{"compound": "ScIrPdB2", "space_group": "I-4m2, no. 119", "system": "fixed ScIrCoB2 cell", "method": "PBEsol", "average DOS within approximately ±0.2 eV of the Fermi level [states/eV per atom]": 0.297, "arithmetic mean of the Voigt and Reuss shear moduli [GPa]": 167.6, "Hill-averaged Young's modulus [GPa]": 431.2, "single-crystal elastic constant C11 [GPa]": 526.1, "single-crystal elastic constant C12 [GPa]": 323.4, "single-crystal elastic constant C13 [GPa]": 208.8}
{"compound": "Pb3WO6", "space_group": "Fm-3m", "method": "r²SCAN", "computed energy gap [eV]": 0.55}
{"compound": "Sc3BiO", "space_group": "Pm-3m, no. 221", "system": "fixed Sc3InO cell", "method": "PBEsol", "average DOS within approximately ±0.2 eV of the Fermi level [states/eV per atom]": 1.082}
{"compound": "TaSbO5", "space_group": "Pmc21", "method": "PBEsol", "softest optical mode frequency at q = 0 (negative if unstable) [1/cm]": 19.01}
{"compound": "CrNi2", "space_group": "Fmmm", "method": "LDA", "computed energy gap [eV]": 0.00}
{"compound": "HfNbCSn", "space_group": "P-3m1, no. 164", "method": "r²SCAN", "mean atomic volume [Å^3/atom]": 16.6}
{"compound": "Cs2FeSe2O6", "space_group": "R-3m, no. 166", "method": "PBEsol", "single-crystal elastic constant C44 [GPa]": 13.79, "maximum local spin moment [μB]": 3.507, "Poisson's ratio (Voigt–Reuss–Hill average)": 0.313, "aggregate compressional wave velocity VP [km/s]": 3.829, "polycrystalline shear wave velocity [km/s]": 1.998, "θD from elastic constants [K]": 258.1}
{"compound": "HgIn4P4Te", "space_group": "R3m, no. 160", "method": "MACE-MPA-0 (machine-learned potential)", "mean atomic volume [Å^3/atom]": 28.4}
{"compound": "Mn2O3 (dimanganese trioxide)", "space_group": "R-3, no. 148", "system": "biaxial ε∥ = -1%, (0001) plane", "method": "r²SCAN", "mean atomic volume [Å^3/atom]": 9.8, "experiment": "unstrained Mn2O3 (R-3): volume 9.87 Å³/atom (diffraction)"}
{"compound": "Au9CuAg2", "space_group": "Cmmm", "method": "r²SCAN", "mean atomic volume [Å^3/atom]": 17.0}
{"compound": "CH6F6N3As", "space_group": "R-3m", "system": "at 6 GPa", "method": "r²SCAN+D3(BJ)", "remark": "doubtful: two programs disagree under rVV10", "mean nearest-neighbour (NN) spacing [angstrom]": 1.321, "min. F–1NN distance [angstrom]": 1.729, "longest F bond length in the first coordination shell [angstrom]": 1.734}
{"compound": "scheelite-type lead(II) tungstate", "system": "uniaxial strain ∥ [001]: +0.5%", "method": "r²SCAN", "mean atomic volume [Å^3/atom]": 15.1, "experiment": "unstrained PbWO4 (I41/a): volume 15.28 Å³/atom (diffraction)"}